First-principles data

r²SCAN predicts that ZnPb3Se4 in Pm-3m has an E_f of -0.52 eV/atom.
mBEEF gives Sc2Cu2Zn in P4/mbm (remark: doubtful: it includes the strain energy of another functional's geometry) an E_f of -0.32 eV/atom.
LDA predicts that Lu4C3 in I-43d (remark: doubtful: it includes the strain energy of another functional's geometry) has an E_f of -0.37 eV/atom.
PET-OMat-S (machine-learned potential) predicts that Si8C6SnGe in Pm has an E_f of 0.19 eV/atom.
r2SCAN+rVV10 predicts that Ca2Pd6Ga in C2/m has an E_f of -0.65 eV/atom.
PBEsol+D3(BJ) predicts that InSeF in C2/m (remark: doubtful: it includes the strain energy of another functional's geometry) has an E_f of -1.32 eV/atom.
PET-OMat-S (machine-learned potential) gives Y4Sc3 in I4/mmm an E_f of 0.06 eV/atom.
GGA-PBEsol predicts that Ni3Co2Pt in Pm has an E_f of -0.01 eV/atom.
r2SCAN+rVV10+SOC predicts that ScTiPd3Au4 in Cm (remark: doubtful: it includes the strain energy of another functional's geometry) has an E_f of -0.61 eV/atom.
GGA-PBEsol gives Zr2Ga in P6_3/mmc an E_f of -0.49 eV/atom. In the lab, Zr2Ga (I4/mcm) shows a formation enthalpy of -160.2 kJ/mol, or -0.5535 eV/atom (powder, high-temperature direct synthesis calorimetry).
SevenNet-l3i5 (machine-learned potential) predicts that Hg3Zn2Te5 in C2 has an E_f of -0.29 eV/atom.
GGA-PBEsol predicts that Ba4SbAsH2 in Imma has an E_f of -0.92 eV/atom.
PET-OMat-S (machine-learned potential) predicts that Ag6NiRh2Au3 in Cmmm has an E_f of 0.13 eV/atom.
LDA gives AuGaTe3 in P-1 (remark: doubtful: it includes the strain energy of another functional's geometry) an E_f of -0.10 eV/atom.
HSE06 gives ScRhCu2 in I4/mmm (remark: doubtful: it includes the strain energy of another functional's geometry) an E_f of -0.54 eV/atom.
HSE06 gives BaPb3V2O8 in Amm2 (remark: doubtful: it includes the strain energy of another functional's geometry) an E_f of -1.93 eV/atom.